DFT results

LDA (VWN) run on P1 Ti1 (Fm-3m), C2/m symmetry prior to optimization finished: density of electronic states g(E) within roughly 0.4 eV on either side of the Fermi level = 0.635 states/eV per atom
PBEsol+D3(BJ) run on wurtzite InP (P63mc) (remark: without LO-TO splitting) finished: maximum zone-center phonon frequency (no LO-TO splitting) = 340 1/cm; vs measured: InP (zinc blende (B3), F-43m): highest zone-centre phonon = 306.9 cm⁻¹ (confocal micro-Raman)